orthorhombic cesium lead bromide by PBE0 → static relative permittivity 32; vs experiment: static permittivity 20.5 (MHz dielectric measurement)
chalcopyrite ZnSiP2 [I-42d] by r²SCAN → static relative permittivity 11; vs experiment: static permittivity 11.52 (average over crystal directions)
orthorhombic BaGd₂ZnO₅ [Pnma] by PBEsol → static relative permittivity 24; vs experiment: static permittivity 17.2 (ceramic, at 9.8 GHz)
baghdadite (Ca₃ZrSi₂O₉) by LDA → static relative permittivity 12; vs experiment: static permittivity 10.6 (cuspidine, ceramic, microwave frequency)
wurtzite ZnS [P63mc] by B3LYP → static relative permittivity 9; vs experiment: ZnS (β, F-43m): static permittivity 8.3
orthorhombic BaTm₂CuO₅ [Pnma] by PBEsol → static relative permittivity 20; vs experiment: static permittivity 12.8 (ceramic, at 9.77 GHz)
wulfenite (lead molybdate) [I4₁/a] by r²SCAN+rVV10 → static relative permittivity 24; vs experiment: static permittivity 40 (wulfenite, along c, mineral, radio to microwave frequency)
double perovskite Sr₂InNbO₆ [P2₁/c] by HSEsol → static relative permittivity 24; vs experiment: Sr2InNbO6 (phase not stated): static permittivity 26 (ceramic, microwave frequency)
cubic Bi₁₂GeO₂₀ [I23] by revPBE+D3 → static relative permittivity 33; vs experiment: static permittivity 40 (cubic, single crystal)
tetragonal barium gadolinium niobate (Ba₂GdNbO₆) [I4/m] by r²SCAN+D4, with HSE06's ε∞ → static relative permittivity 44; vs experiment: static permittivity 40 (Hakki-Coleman resonator)
LiMnPO4 [Pnma] by PBE+U → static relative permittivity 13
orthorhombic potassium metavanadate (KVO₃) [Pbcm] by r²SCAN → static relative permittivity 13; vs experiment: static permittivity 9.5 (single crystal, along c)
fergusonite samarium niobate by r²SCAN+D3 → static relative permittivity 20; vs experiment: static permittivity 18.8 (ceramic, microwave frequency (GHz))
clinopyroxene calcium magnesium metasilicate by BLYP → static relative permittivity 9; vs experiment: static permittivity 7.16 (diopside, 60 Hz, 250 mesh powder in liquid, powder in dielectric liquid)
cubic perovskite strontium germanate by B3LYP → static relative permittivity 25; vs experiment: static permittivity 100 (perovskite, approximate, powdered compact, capacitance at 100 kHz, decompressed high-pressure phase, far-IR reflectivity and capacitance)
beryllonite (sodium beryllium phosphate) by RPBE → static relative permittivity 8
double perovskite barium magnesium tungstate [Fm3̄m] by PBE0 → static relative permittivity 22; vs experiment: static permittivity 19 (complex perovskite, at microwave frequency)
monoclinic Ba₃V₄O₁₃ [C2/c] by revPBE+D3 → static relative permittivity 11; vs experiment: static permittivity 9.6 (polycrystal, microwave dielectric measurement)
monoclinic neodymium dititanate [P2₁] by r²SCAN → static relative permittivity 37; vs experiment: static permittivity 36 (ceramic, microwave frequency)
KI [Fm-3m] by PBE → static relative permittivity 6; vs experiment: static permittivity 4.94 (at 1 MHz)
1:2 ordered perovskite barium magnesium tantalate by revPBE+D3 → static relative permittivity 30; vs experiment: static permittivity 24 (ceramic, at 10 GHz)
LiBaF3 [Pm-3m] by r²SCANh → static relative permittivity 13; vs experiment: static permittivity 11.71 (cubic)
orthorhombic barium sulfate (BaSO₄) [Pnma] by r²SCAN+rVV10 → static relative permittivity 10; vs experiment: static permittivity 7.65 (barite, single crystal, principal axis 1)
hexagonal gallium nitride by r²SCAN → static relative permittivity 10; vs experiment: static permittivity 9 (hexagonal, 298 K)
monoclinic BaTe₄O₉ [C2/c] by PBE+D3 → static relative permittivity 19; vs experiment: BaTe4O9 (phase not stated): static permittivity 17.5 (ceramic, microwave frequency (GHz))
pyrite iron disulfide [Pa3̄] by r²SCAN0 → static relative permittivity 8; vs experiment: static permittivity 24.11
wurtzite AlN [P63mc] by RPBE → static relative permittivity 9; vs experiment: static permittivity 8.5 (hexagonal)
trigonal Mn₄Nb₂O₉ [P3̄c1] by PBE+D3 (remark: D3 may have made this false) → static relative permittivity 25; vs experiment: static permittivity 16 (ordered corundum-type, ceramic, at microwave frequencies)
rock-salt silver chloride [Fm3̄m] by r²SCAN+D4 → static relative permittivity 10; vs experiment: static permittivity 11.2 (298 K, at 1 MHz)
cubic carbon (C) [Fd3̄m] by r²SCAN+D3 → static relative permittivity 6; vs experiment: static permittivity 5.7 (cubic)
TbFeO3 [Pnma] by HSE06+D3 → static relative permittivity 24; vs experiment: static permittivity 20.5 (orthorhombic perovskite, single crystal, along a, 300 K, infrared reflectivity fit)
monoclinic barium azide (Ba(N₃)₂) [P2₁/m] by r²SCAN0 → static relative permittivity 7; vs experiment: static permittivity 7.7